Simulation summary

At the GGA-PBEsol level, AgCdAlSe3 in Cm, No. 8 shows a lowest zone-center optical phonon frequency (negative if imaginary) of 29.54 cm^-1.
According to GGA-PBEsol, Ti2WRh3 in P4/mmm, No. 123 has a heat of formation of -0.52 eV per atom.
According to GGA-PBEsol, Ga3AlPBi3 in Amm2, No. 38 has a calculated band gap of 0.00 eV.
According to rVV10, HfTeHBr in Cm has an average volume per atom of 21.3 Å³/atom.
According to PBEsol+SOC, RbY2InS4 in P-6m2, No. 187 has an average volume per atom of 25.4 Å³/atom.
At the r²SCAN level, NbOsAs in F-43m, No. 216 shows an average volume per atom of 17.9 Å³/atom.
At the PET-OMat-S (machine-learned potential) level, BeZn2 in I4/mmm, No. 139 shows a lowest zone-center optical phonon frequency (negative if imaginary) of 93.25 cm^-1.
At the HSE06 level, disodium hexasulfide (NaS3) in Imm2, No. 44 shows a calculated band gap of 0.00 eV.
According to GGA-PBEsol, LaLuTa2O8 in C2, No. 5 has a B_0 of 156 GPa.
At the GGA-PBEsol level, Mg2PbHg3Se3Te3 in Cm, No. 8 shows a lowest zone-center optical phonon frequency (negative if imaginary) of 25.29 cm^-1.
According to optB86b-vdW, Ta2WN3 in Amm2, No. 38 has a heat of formation of -1.01 eV per atom.
According to HSE06, NiRhAl2 in I-4m2, No. 119 has a calculated band gap of 0.00 eV.
At the WC level, Ti4WPd3 in P4/mmm shows a mean density of states in a window of roughly ±0.2 eV centred on E_F of 1.214 states/eV per atom.
According to PET-OMat-S (machine-learned potential), SrMg3S4 in P4/mmm, No. 123 has an average volume per atom of 20.8 Å³/atom.
At the PET-OMAD-S (machine-learned potential) level, c-trihafnium tetranitride (+1.5% strain applied along the [110] axis) shows an E_strained − E_unstrained of 2.352 meV atom⁻¹ and a uniaxial stress (tension positive) of 4.680 GPa.
According to rVV10, HfMoS2Te2 in P-6m2 has a G_H of 20.81 GPa, an E_VRH of 53.64 GPa, a c11 of 123.3 GPa, a c12 of 42.44 GPa, a c13 of 16.19 GPa and a c33 of 43.89 GPa.
According to HSE06, Tl4I3Cl in Cm, No. 8 has a calculated band gap of 2.54 eV.
At the PET-OMat-S (machine-learned potential) level, Y2ZrRh3 in P-3m1, No. 164 shows a G_H of 35.58 GPa, an E_VRH of 97.22 GPa, a c11 of 174.6 GPa, a c12 of 101.8 GPa, a c13 of 94.72 GPa and a c33 of 159.0 GPa.
At the r²SCAN level, TaWMo4 in Cmmm, No. 65 shows an average volume per atom of 16.0 Å³/atom.
At the TM level, ScZrRhCu in F-43m, No. 216 (external pressure of 3 GPa) shows a mean density of states in a window of roughly ±0.2 eV centred on E_F of 0.734 states/eV per atom and an average electron speed at the Fermi level of 3.975 10⁵ m/s.
At the PET-OMAD-S (machine-learned potential) level, InGa6P7 in R3m, No. 160 shows a B_0 of 76 GPa.
At the GGA-PBEsol level, K2SnH6 in P-3m1 shows a heat of formation of -0.03 eV per atom.
When LaSi (Pnma) is measured, the formation enthalpy is -130 kJ/mol (298 K). According to HSE06, FeB-type lanthanum monosilicide in Pnma, No. 62 (remark: doubtful: it includes the strain energy of another functional's geometry) has a heat of formation of -0.83 eV per atom.
As measured, unstrained NiP2 (monoclinic, C2/c) has a band gap of 0.5 eV (polycrystal, thermal gap extrapolated to 0 K, resistivity vs temperature). According to M06-SX, monoclinic nickel diphosphide in C2/c, No. 15 ((010)-plane biaxial strain: +3%) (remark: doubtful: the k-points may have missed a band edge, or a crossing of bands) has a calculated lowest direct band-gap energy E_dir of 2.059 eV.
At the GGA-PBEsol level, AlInWO6 in P312, No. 149 (+2% (10-10) biaxial strain, out-of-plane dimension fixed) shows a calculated band gap of 2.16 eV.
Experiment gives LuTaO4 (P2/c) a = 5.237, b = 5.424, c = 5.058 Å (M'-type fergusonite, P2/a, ceramic, P2/a setting, powder XRD, on the paper's own axes). Experiment gives LuTaO4 (phase not stated) a density of 9.75 g/cm³. According to GGA-PBEsol, M'-lutetium orthotantalate in P2/c, No. 13 has a D_calc of 9.901 g/cm3, a ⟨d_NN⟩ of 1.966 Å, a unit-cell edge length a of 5.046 Å, a lattice parameter b of 5.379 Å, a c-axis lattice parameter of 5.221 Å and an angle β between the conventional lattice vectors a and c of 96.33 °.
Experiment gives unstrained Sr4Ti3O10 (I4/mmm) an electronic permittivity of 4.7 (powder, infrared reflectivity fit). At the GGA-PBEsol level, Sr4Ti3O10 in I4/mmm (-0.5% biaxial strain in the (001) plane) shows a lowest zone-center optical phonon frequency (negative if imaginary) of 69.27 cm^-1, a mean clamped-ion dielectric constant of 5.662, an isotropically averaged refractive index n(λ → ∞) of 2.380 and a linear birefringence (e-ray index minus o-ray index) of -0.056.
According to GGA-PBEsol, Co4Ni5PtCu2 in I4/mmm, No. 139 has a heat of formation of -0.01 eV per atom.
According to MACE-MPA-0+D3(BJ) (machine-learned potential), AlAsSiS in P3m1, No. 156 has a c44 of 7.85 GPa and a polycrystalline Poisson's ratio ν (Hill average) of 0.287.
According to N12, ZnPtAs in F-43m, No. 216 (using the MgPtAs cell parameters) has a mean density of states in a window of roughly ±0.2 eV centred on E_F of 0.396 states/eV per atom, an average electron speed at the Fermi level of 7.481 10⁵ m/s, a direction-averaged ω_p of 5.891 eV and an orientationally averaged ρλ figure of merit of 11.45 10⁻¹⁶ Ω m².
At the PET-OMAD-S (machine-learned potential) level, Sc3AgGa2 in P4/mmm, No. 123 shows a lowest zone-center optical phonon frequency (negative if imaginary) of 88.74 cm^-1.
At the r²SCAN level, NiPdIn4 in P4/mmm shows a largest normal-mode wavenumber at the simulation cell's Brillouin-zone center of 184.9 cm^-1 and a formation energy referenced to the Fm-3m phases of PdIn2 and NiIn2 of 1.640 meV atom⁻¹.